We ran r2SCAN+rVV10 on RbHoSe$_2$ (R$\bar{3}$m, No. 166) and found that its mean phonon frequency ⟨ω⟩ for Rb atoms is 83 cm-1, its mean phonon frequency ⟨ω⟩ for Ho atoms is 102 cm-1 and its mean phonon frequency ⟨ω⟩ for Se atoms is 135 cm-1.

When MgBeSe2 (I-42d) is calculated with r²SCAN, the electron Fröhlich parameter α$_e$ is 0.725, the binding energy of the electron polaron is 38 meV, the polaron mass for electrons is 0.44 m₀, the dimensionless Fröhlich hole–phonon coupling constant is 1.12, the hole polaron binding energy is 58 meV and the average longitudinal optical (LO) phonon energy is 51 meV.

When MgTi2O5 (Cmc21) is calculated with r²SCAN (remark: signs depend on the cell's orientation), the 33 component of the linear electro-optic tensor r is -9.45 pm/V, the 13 component of the linear electro-optic tensor r is -6.03 pm/V, the 42 component of the linear electro-optic tensor r is -0.52 pm/V, the 51 component of the linear electro-optic tensor r is 0.14 pm/V and the 23 component of the linear electro-optic tensor r is -0.11 pm/V.

We ran r2SCAN+rVV10 on Sc(IO3)3 (R-3) (remark: without LO-TO splitting) and found that its highest phonon wavenumber at q = 0 (without LO–TO splitting) is 860 cm-1.

We ran r2SCAN+rVV10 on Ba$_3$LaScS$_6$ (R$\bar{3}$c, No. 167) and found that its Ba root mean square displacement (1D RMSD) at 298 K is 0.096 Å, its La root mean square displacement (1D RMSD) at 298 K is 0.086 Å, its Sc root mean square displacement (1D RMSD) at 298 K is 0.085 Å and its S root mean square displacement (1D RMSD) at 298 K is 0.096 Å.

We ran HSE06 on MgMoO4 (I41/amd) and found that its high-frequency dielectric constant is 3.29, its index of refraction is 1.81, its birefringence δ is 0.039, its R (below E$_g$) is 0.084 and its electronic polarizability α$_e$ is 7.76 Å³ per formula unit. Experimentally, MgMoO4 (C2/m) has a refractive index of 1.83 (powder, at 589 nm, middle principal value, grain immersion in white light).

When Bi$_2$InSe$_4$ (R$\bar{3}$m, No. 166) is calculated with PBEsol + SOC, the T$_c$ (μ* = 0.10) is 18 K and the T$_c$ (μ* = 0.16) is 15 K.

We ran r²SCAN on Mg$_3$ZnSe$_4$ (P$\bar{4}$3m, No. 215) (remark: signs depend on the cell's orientation) and found that its second-harmonic generation coefficient d14 is 5.52 pm/V.

When Sr$_3$Ca$_2$Al$_9$ (R$\bar{3}$m, No. 166) is calculated with r²SCAN, the intrinsic resistivity at 300 K is 36.0 μΩ-cm.

We ran r2SCAN+rVV10 on monoclinic Cu₂HgSnTe₂S₂ (C2, No. 5) and found that its phonon band center is 144 cm-1, its Debye temp. (from avg. phonon frequency) is 276 K, its max. phononic bandgap width is 52 cm-1, its zero-point vibrational energy (ZPVE) is 26.7 meV atom⁻¹ and its constant-volume specific heat (Cv, 298 K) is 0.247 J/g·K.

When Zr$_3$GaN (Cmcm, No. 63) is calculated with r²SCAN, the T$_c$ (μ* = 0.10) is 0.91 K and the T$_c$ (μ* = 0.16) is 0.13 K.

We ran r2SCAN + SOC on p-type transport in Bi$_2$B$_8$O$_{15}$ (P$\bar{1}$, No. 2) and found that its Seebeck coefficient α for a doping density of 1e+18/cm³ at 900 K is 674 uV/K, its Seebeck coefficient α for a doping density of 1e+19/cm³ at 900 K is 475 uV/K, its Seebeck coefficient α for a doping density of 1e+20/cm³ at 900 K is 279 uV/K and its Seebeck coefficient α for a doping density of 1e+21/cm³ at 900 K is 110 uV/K.